Simulation summary

GGA-PBE gives CrOF [Pmn21] a formation energy of -2.22 eV per atom. r2SCAN+rVV10 gives Tb3TiBi5 [Pbcm] a density of 10.01 g/cm³, an energy above competing phases of 139 meV/atom and a states at Fermi level of 0.49 per eV per atom. r²SCAN predicts that Na2AgPbF8 [P4] has a formation energy of -2.19 eV per atom. r²SCAN gives LaMn2Ge2 [I4/mmm, tetragonal] a mass that the first step takes up as N2 of 3.6 %. r²SCAN gives Hg3MnTe4 [P-43m, cubic] a volume of 34.5 Å³ per atom. r2SCAN+U predicts that K2NaMnCl6 [P2_1/c, monoclinic] has a formation energy of -1.83 eV per atom. GGA-PBE predicts that Ga2CrSe4 [I-4, tetragonal] has a density of 4.62 g/cm³, an energy above competing phases of 140 meV/atom, a cohesive energy of 3.28 eV/atom and a states at Fermi level of 0.10 per eV per atom. GGA-PBE predicts that Heusler YPd2In has a density of 8.79 g/cm³, an energy above competing phases of -21 meV/atom, a cohesive energy of 4.30 eV/atom and a states at Fermi level of 0.52 per eV per atom. r²SCAN gives Heusler LuPd2In [Fm-3m, cubic] a density of 11.29 g/cm³, an energy above competing phases of -50 meV/atom, a cohesive energy of 4.62 eV/atom and a states at Fermi level of 0.43 per eV per atom. r2SCAN+U gives Na2MnIrO6 [C2/m] a largest atomic moment of 2.57 μB, a magnetisation of 0.00 T, a size of the spin polarisation at Fermi level of 0.0 % and a lead of parallel spins over the best other order of -14 meV per magnetic atom. r2SCAN+rVV10 predicts that Ba6MgSnO2 [Fm-3m, cubic] has a magnetic moment of 0.20 μB per atom. r2SCAN+rVV10 gives TlAuSe [P6_3/mmc, hexagonal] a density of 10.36 g/cm³, an energy above competing phases of 81 meV/atom, a cohesive energy of 3.16 eV/atom and a states at Fermi level of 0.05 per eV per atom. r²SCAN gives Cu2HfTeS2 [C2/m, monoclinic] a density of 6.72 g/cm³, an energy above competing phases of 117 meV/atom and a cohesive energy of 4.54 eV/atom. r²SCAN predicts that KLuS2 [R-3m] has a volume of 24.7 Å³ per atom. In experiments on KLuS2 (R-3m), the volume is 24.61 Å³/atom (301 K, diffraction). r2SCAN+rVV10 gives TlPbPS4 [Pnma, orthorhombic] a volume of 25.0 Å³ per atom. Experiment gives it a volume of 25.05 Å³/atom (293 K, diffraction). DD-RSH-CAM with spin-orbit coupling predicts that SrAu2ThO4 [C2/m, monoclinic] has a calculated excess of the least direct gap over the band gap by DD-RSH-CAM of 0.13 eV.